CuAlTe2 (space group R-3m) by DFT (PBE) => wavenumber of the lowest-lying optical phonon at the Brillouin zone centre (negative if imaginary) 50.34 cm^-1
Cd2SeTe (space group P2) by DFT (PBEsol) => mass density 6.537 g/cc, mean nearest-neighbour distance 2.699 angstrom, unit-cell edge length a 7.546 angstrom, lattice constant b 4.351 angstrom, lattice parameter c 10.01 angstrom, conventional unit cell angle β 90.04 °
YGaAl2N4 (space group P-42m) by RPBE => orientationally averaged effective hole mass (harmonic average) 1.536 mₑ
InOBr (space group Pmmn), +3% uniaxial strain along [010] by PBE+D3(BJ) => strain energy 4.762 meV per atom, tension-positive uniaxial stress 2.369 GPa
Ge3SiO8 (space group Imm2) by WC (remark: doubtful: it includes the strain energy of another functional's geometry) => energy relative to the Cmmm ordering 3.019 meV per atom
CaRu2ZrO6 (space group R32) by BLYP (remark: doubtful: it includes the strain energy of another functional's geometry) => formation enthalpy -2.04 eV per atom
Rh5B4 (space group P63/mmc), -1% uniaxial strain along [11-20] by r2SCAN meta-GGA => strain energy 0.688 meV per atom, tension-positive uniaxial stress -2.020 GPa
PbSi4C5 (space group R3m), -2.4% biaxial strain in the (0001) plane by DFT (PBE) => mean atomic volume 11.5 Å³ per atom
Ba2Ca3Co2Sb6 (space group Pbam) by DFT (PBE) => formation enthalpy -0.58 eV per atom
ScInAl2N4 (space group Pm) by DFT (PBE) => electron effective mass m* 0.25 mₑ
Cs4BiSbCl12 (space group P-3m1) by MACE-MPA-0 (machine-learned potential) (remark: without LO-TO splitting) => top zone-centre optical mode 316 cm^-1
InFeO3 (space group Pm-3m) by DFT (PBE) (remark: without LO-TO splitting) => top zone-centre optical mode 571 cm^-1
Ga3Al2Sb3Bi2 (space group R3m), +2% biaxial strain in the (0001) plane, other dimensions held by DFT (PBEsol) => calculated bandgap 0.00 eV
MgSr2TeO6 (space group P4/mmm), at 6 GPa by SevenNet-0 (machine-learned potential) => mean atomic volume 12.6 Å³ per atom
Ge3Si3N8 (space group C2), -2.4% uniaxial strain along [001] by PET-OMat-S+D3(BJ) (machine-learned potential) => strain energy 3.962 meV per atom, tension-positive uniaxial stress -4.839 GPa
ilmenite-type MnGeO3 (space group R-3) by HSE06 hybrid DFT => magnetic moment per atom 0.00 Bohr magnetons per atom
Sc7YN8 (space group C2/m) by PET-OMat-S (machine-learned potential) => GH 143.1 GPa, Young's modulus (Voigt–Reuss–Hill average) 341.6 GPa
Sc6InN7 (space group C2/m) by DFT (PBE) => unit-cell edge length a 10.16 angstrom, lattice constant b 4.534 angstrom, lattice parameter c 7.182 angstrom, mass density 4.893 g/cc, mean nearest-neighbour distance 2.213 angstrom, conventional unit cell angle β 98.10 °
WTiSSe3 (space group P3m1), +2% biaxial strain in the (0001) plane by PBE+D3(BJ) => lattice strain Δd/d0 of the (0001) planes -0.750 %
SnGeSi4O12 (space group C2), -2.4% biaxial strain in the (001) plane, other dimensions held by DFT (PBEsol) => mean nearest-neighbour distance 1.650 angstrom, d_min(Ge–first shell) 1.739 angstrom, d_max from Ge to its first coordination shell 1.741 angstrom
In2SeS (space group P-6m2) by r2SCAN+rVV10 => orientationally averaged effective hole mass (harmonic average) 0.252 mₑ
Ba2TiNbO6 (space group P4/mmm), at 2.5 GPa by DFT (PBEsol) => mean atomic volume 12.9 Å³ per atom
TaNb3 (space group Fm-3m), on the lattice of TaW3 by DFT (PBEsol) => wavenumber of the lowest-lying optical phonon at the Brillouin zone centre (negative if imaginary) 170.9 cm^-1
HfTi3O8 (space group C222), +1.2% uniaxial strain along [010] by DFT-LDA => strain energy 0.517 meV per atom, tension-positive uniaxial stress 1.386 GPa
LaTiTaO6 (space group P312) by DFT (PBE) (remark: without LO-TO splitting) => top zone-centre optical mode 728 cm^-1
Ag2Au (space group P63/mmc), at 6 GPa by DFT-LDA => electronic DOS in a window of about ±0.2 eV centered on the Fermi energy 0.249 states/eV per atom
HgAgBr2 (space group R3m) by DFT (PBEsol) => formation enthalpy -0.24 eV per atom
wurtzite InSb, -1.5% biaxial strain in the (0001) plane, other dimensions held by PET-OMAD-S+D3(BJ) (machine-learned potential) (remark: without LO-TO splitting) => top zone-centre optical mode 190 cm^-1 [lab value: unstrained InSb (zinc blende, F-43m): highest zone-centre phonon = 180 cm⁻¹ (Raman spectroscopy)]
TiTaO4 (space group I-4m2), +2% uniaxial strain along [100], other dimensions held by revPBE => electronic DOS in a window of about ±0.2 eV centered on the Fermi energy 0.638 states/eV per atom, spin polarisation near the Fermi level 88.76 %, largest local spin magnetic moment μ_spin 0.702 μ_B
BiTeCl (space group P63mc), +0.8% biaxial strain in the (0001) plane by PBE0 => calculated minimum vertical band gap 2.320 eV [lab value: BiTeCl (P63mc): band gap = 0.77 eV (an absorption edge that doping may raise slightly, at 5 K, by infrared transmission, on thin flakes)]
RuCo (space group Pm-3m) by vdW-DF => calculated bandgap 0.00 eV
Sn5Ge7Si4 (space group P3m1), +3% shear strain between [1-100] and [11-20] by GFN1-xTB (tight binding) => strain energy 1.319 meV per atom, shearing stress 0.676 GPa